First-principles data

GGA-PBE run on Ge1 Ni1 Pd1 Si1 (space group Pmn21, orthorhombic) finished: electronic density of states near the Fermi level (within about 0.2 eV) = 0.325 states/eV per atom
GGA-PBEsol run on Se4 Sn1 Ta1, two-dimensional crystal, uniaxially strained by -3% along a shortest lattice vector finished: electronic density of states near the Fermi level (within about 0.2 eV) = 0.364 states/eV per atom, strain energy per atom = 5.308 meV per atom, uniaxial stress as force per unit width (positive for tension) = -1.126 N/m
r²SCAN run on Pb1 S6 Sn1 Ti2 (space group P4/mmm, tetragonal) finished: electronic density of states near the Fermi level (within about 0.2 eV) = 0.229 states/eV per atom
r²SCAN run on Nb1 O3 Sr1 (space group P4/mbm, tetragonal) finished: electronic density of states near the Fermi level (within about 0.2 eV) = 0.245 states/eV per atom
GGA-PBE run on ordered InP0.5Sb0.5 (space group R3m, rhombohedral), -2.4% strain applied along the [1-100] axis finished: electronic density of states near the Fermi level (within about 0.2 eV) = 0.058 states/eV per atom, strain energy per atom = 3.347 meV per atom, uniaxial stress σ (positive in tension) = -1.429 GPa
MS2 run on Ni (space group Fm-3m) finished: electronic density of states near the Fermi level (within about 0.2 eV) = 1.147 states/eV per atom, mean magnitude of the group velocity on the Fermi surface = 3.637 10⁵ m/s, electron spin polarization in an energy window around E_F = -74.44 %, largest on-site spin moment = 0.759 Bohr magnetons; vs observed: ordered moment = 0.6 μB (for Ni, reduced to saturation at 0 K)
LDA run on Co1 Pt3 Si4 (space group Pm, monoclinic), applied [010]–[001] shear of +1.5% finished: electronic density of states near the Fermi level (within about 0.2 eV) = 0.267 states/eV per atom
GGA-PBEsol run on O1 Sn1 Ti1 (space group P3m1, trigonal) finished: electronic density of states near the Fermi level (within about 0.2 eV) = 0.470 states/eV per atom, mean magnitude of the group velocity on the Fermi surface = 4.027 10⁵ m/s
GGA-PBEsol run on VO2 (space group I41/amd) finished: electronic density of states near the Fermi level (within about 0.2 eV) = 0.631 states/eV per atom, electron spin polarization in an energy window around E_F = 95.52 %, largest on-site spin moment = 1.034 Bohr magnetons
GGA-PBE run on MnP-type FeAs (space group Pnma) (remark: doubtful) finished: electronic density of states near the Fermi level (within about 0.2 eV) = 0.288 states/eV per atom
rev-vdW-DF2 run on Ge2SbGaTe5 (space group P3m1), +1.5% biaxial strain in the (0001) plane (remark: doubtful) finished: electronic density of states near the Fermi level (within about 0.2 eV) = 0.265 states/eV per atom
LDA run on Ag5 In1 Sb1 Sn1 (space group Pmm2, orthorhombic), under biaxial strain of +3% in the (001) plane finished: electronic density of states near the Fermi level (within about 0.2 eV) = 0.274 states/eV per atom, strain energy per atom = 7.827 meV per atom, mean in-plane stress σ_∥ (positive = tensile) = 2.435 GPa
optB88-vdW run on MnP-type PdGe (space group Pnma, orthorhombic), +2% biaxial strain parallel to (010), zero out-of-plane strain finished: electronic density of states near the Fermi level (within about 0.2 eV) = 0.312 states/eV per atom
vdW-DF-cx run on As1 Ga1 Ni2 (space group Pmc21, orthorhombic), applied [010]–[001] shear of +4.5% finished: electronic density of states near the Fermi level (within about 0.2 eV) = 0.380 states/eV per atom
GGA-PBE run on Co1 Si2 Zr1 (space group Pmn21, orthorhombic) finished: electronic density of states near the Fermi level (within about 0.2 eV) = 0.458 states/eV per atom
GGA-PBE run on Ni2In2Bi (space group P3m1) finished: electronic density of states near the Fermi level (within about 0.2 eV) = 0.552 states/eV per atom
GGA-PBE run on Fe1 Ni5 (space group P-3m1, trigonal), +2.4% strain applied along the [0001] axis finished: electronic density of states near the Fermi level (within about 0.2 eV) = 1.376 states/eV per atom, electron spin polarization in an energy window around E_F = -74.29 %, largest on-site spin moment = 2.537 Bohr magnetons, strain energy per atom = 5.734 meV per atom, uniaxial stress σ (positive in tension) = 7.228 GPa
LDA run on CuAg2BN2 (space group I4/mmm) finished: electronic density of states near the Fermi level (within about 0.2 eV) = 0.410 states/eV per atom
r2SCAN+D3(BJ) run on Hf2 Se4 Te2 Ti1 (space group P3m1, trigonal), +2.4% biaxial strain parallel to (0001), zero out-of-plane strain (remark: doubtful) finished: electronic density of states near the Fermi level (within about 0.2 eV) = 0.098 states/eV per atom
GGA-PBE run on Co1 Cu1 Ni2 (space group P-6m2, hexagonal) finished: electronic density of states near the Fermi level (within about 0.2 eV) = 1.143 states/eV per atom, mean magnitude of the group velocity on the Fermi surface = 2.908 10⁵ m/s, electron spin polarization in an energy window around E_F = -69.67 %, largest on-site spin moment = 1.744 Bohr magnetons
WC run on Mn1 Ni2 (space group P-3m1, trigonal) finished: electronic density of states near the Fermi level (within about 0.2 eV) = 1.629 states/eV per atom, mean magnitude of the group velocity on the Fermi surface = 2.656 10⁵ m/s
GGA-PBEsol run on LiCd2Al2 (space group P4/nmm), on the lattice of LiZn2Al2 (remark: doubtful) finished: electronic density of states near the Fermi level (within about 0.2 eV) = 0.296 states/eV per atom
LDA run on LiNaO2 (space group P4/mmm) finished: electronic density of states near the Fermi level (within about 0.2 eV) = 1.977 states/eV per atom, mean magnitude of the group velocity on the Fermi surface = 1.217 10⁵ m/s
PW91 run on Co3 Rh1 (space group Cmc21, orthorhombic) finished: electronic density of states near the Fermi level (within about 0.2 eV) = 1.004 states/eV per atom, electron spin polarization in an energy window around E_F = -43.25 %, largest on-site spin moment = 1.842 Bohr magnetons
LDA (VWN) run on C1 N1 Zr2 (space group R-3m, rhombohedral) (remark: doubtful: the k-mesh, or the interpolation on it, may be too coarse) finished: electronic density of states near the Fermi level (within about 0.2 eV) = 0.251 states/eV per atom
r2SCAN+D3(BJ)-ATM run on O4 Ti1 W1 (space group Cmmm, orthorhombic) finished: electronic density of states near the Fermi level (within about 0.2 eV) = 0.578 states/eV per atom
GGA-PBEsol run on ZrHf3Si4 (space group Pmm2), at 12 GPa finished: electronic density of states near the Fermi level (within about 0.2 eV) = 0.402 states/eV per atom
GGA-PBEsol run on Ga1 P1 (space group P63/mmc, hexagonal) finished: electronic density of states near the Fermi level (within about 0.2 eV) = 0.363 states/eV per atom, mean magnitude of the group velocity on the Fermi surface = 7.579 10⁵ m/s, relative energy vs. the wurtzite polymorph = 378.3 meV per atom
GGA-PBEsol run on C1 Hf1 Si1 Sn1 (space group P3m1, trigonal) (remark: doubtful: the cell's symmetry or starting geometry may have kept it from a lower structure) finished: electronic density of states near the Fermi level (within about 0.2 eV) = 0.572 states/eV per atom
LDA run on Au1 Cu1 Ni1 Sn1 (space group Pmn21, orthorhombic) finished: electronic density of states near the Fermi level (within about 0.2 eV) = 0.464 states/eV per atom
GGA-PBE run on ordered ReTe1.5S0.5, two-dimensional crystal finished: electronic density of states near the Fermi level (within about 0.2 eV) = 0.231 states/eV per atom
r2SCAN+rVV10 run on Bi2 Sb1 Te3 (space group P-3m1, trigonal) (remark: doubtful) finished: electronic density of states near the Fermi level (within about 0.2 eV) = 0.601 states/eV per atom